## CsCl-type GdRh
r2SCAN+D3 results
E_form: -0.8 eV/atom
measured: formation enthalpy -144.8 kJ/mol (powder, direct synthesis calorimetry)

## α-iron tetraphosphide (space group P21/c, No. 14)
HSEsol results
E_form: -0.4 eV/atom

## CsCl-type YMg
r2SCAN+D4 results
E_form: -0.1 eV/atom
measured: formation enthalpy -25.3 kJ/mol (by calorimetry)

## CaC2-type barium acetylide
DFT (LDA) results
E_form: 0.2 eV/atom
measured: formation enthalpy -17.7 kcal/mol, or -0.256 eV/atom (298 K)

## Ba3Tb2P4S16 (space group Pbcn, No. 60)
DFT-PBEsol results
E_form: -1.2 eV/atom

## Cs2ZnSn3Se8 (space group P212121, No. 19)
r2SCAN+rVV10, corrected for spin-orbit coupling results
E_form: -0.8 eV/atom

## Ce3Ga3Ge2O10S3 (space group P-62c, No. 190)
PBE+D3 results
E_form: -2.1 eV/atom

## Nd10OSe14 (space group I41/acd, No. 142)
HSE06+D3 results
E_form: -2.3 eV/atom